Calculations on SnPb$_{4}$MgS$_{6}$ in P2/m, monoclinic with PBE yield a lattice constant a of 7.184 angstrom, a unit-cell edge length b of 4.137 angstrom, a unit cell dimension c of 10.19 angstrom, a crystal density of 6.385 g/cm^3, a mean distance to the closest neighbouring atom of 2.844 angstrom and a β (conventional cell) of 90.21 °. Calculations on N substituting for C (site 1 of 4) in ZrTa7C8 in P2/m (12.5% N) with r2SCAN yield a lattice constant a of 5.502 angstrom, a unit-cell edge length b of 3.168 angstrom, a unit cell dimension c of 10.52 angstrom, a mean dopant-site bond length (CN = 6) of 2.290 angstrom and a change in average atomic volume of -0.493 %. With PBEsol, we obtain for L21 InMnNi$_{2}$ a lattice constant a of 5.957 angstrom. When it is measured, a = 6.067 Å (L2_1 Heusler, cubic, 293 K, X-ray diffraction). Calculations on Se substituting for As in In3AsSb2 in P3m1 (1 in 4) with PBEsol yield a lattice constant a of 4.548 angstrom, a unit cell dimension c of 11.03 angstrom, a mean dopant-site bond length (CN = 4) of 2.792 angstrom and a change in average atomic volume of 1.372 %. With r2SCAN, we obtain for Ge3Sn3N8 in R-3m a lattice constant a of 6.122 angstrom and a unit cell dimension c of 14.96 angstrom. With PBE, we obtain for ordered Hf$_{0.25}$Zr$_{0.75}$O$_{2}$ in P$\bar{4}$m2, tetragonal a lattice constant a of 3.614 angstrom, a unit cell dimension c of 10.54 angstrom, a crystal density of 7.001 g/cm^3, a mean distance to the closest neighbouring atom of 2.076 angstrom and a mean separation ⟨d⟩ between zirconium and its 4 closest neighbors of 2.078 angstrom. With PBE, we obtain for F substituting for O (2-fold site) in tetragonal PbTiO3 in P4mm (1 in 18) a lattice constant a of 3.873 angstrom, a unit cell dimension c of 4.667 angstrom, a mean dopant-site bond length (CN = 2) of 2.116 angstrom and a change in average atomic volume of -0.442 %. Calculations on SnTiS$_{3}$Se in P3m1, trigonal with PBE+D3(BJ) yield a lattice constant a of 3.555 angstrom and a unit cell dimension c of 11.56 angstrom.